rVV10 run on thiospinel Cr2ZnS4 finished: G_iso = 39.8 GPa, Young's modulus (isotropic average) = 104 GPa, orientation-averaged Poisson's ratio = 0.303, single-crystal elastic constant C11 = 131 GPa, single-crystal elastic constant C12 = 66.7 GPa, single-crystal elastic constant C13 = 66.7 GPa
rVV10 run on cubic GaMnFe2 (Fm-3m) finished: unit cell dimension a = 5.713 angstrom
hybrid DFT (HSE06) run on monoclinic KSb5S8 (Pc), geometry from r2SCAN plus rVV10 nonlocal correlation finished: calculated minimum direct band gap = 2.22 eV; vs lab value: optical gap = 1.82 eV (crystalline)
BLYP run on CsLaP4O12 (P21) finished: volume = 17.5 A^3/atom; vs lab value: volume = 16.23 Å³/atom (293 K, diffraction)
revPBE run on ScOs2 (P63/mmc) finished: unit cell dimension a = 5.234 angstrom, c-axis lattice parameter = 8.570 angstrom; vs lab value: a = 5.188, c = 8.505 Å (MgZn2 type (C14))
OFR2 run on cubic AuNb3 (Pm-3n) finished: longitudinal wave velocity vl = 5.04 km/s, speed of sound (shear) = 2.43 km/s, Debye temperature θD = 305 K; vs lab value: Debye temperature = 280 K (A15, calorimetric)
HSE06+D3 run on monoclinic ZnB12O24H10 (P2_1/c) finished: calculated minimum direct band gap = 7.94 eV
PBE+D3 run on B19 TiPd (Pmma) finished: magnetic moment per atom = 0.00 Bohr magnetons per atom
B3LYP run on rhombohedral SnP2S6 (R3) (remark: it relaxed far from the starting structure) finished: formation enthalpy = -0.28 eV atom⁻¹
HSE06+D3 run on pyrite-type PtSb2 (Pa-3) finished: Debye temperature θD = 320 K; vs lab value: Debye temperature = 325 K (single crystal, 300 K, calorimetric, approximate, heat capacity)
BLYP run on orthorhombic SrO2H2 (Pnma) finished: calculated band-gap energy = 3.92 eV
DFT (PBE) run on ErSi (Cmcm) finished: formation enthalpy = -0.82 eV atom⁻¹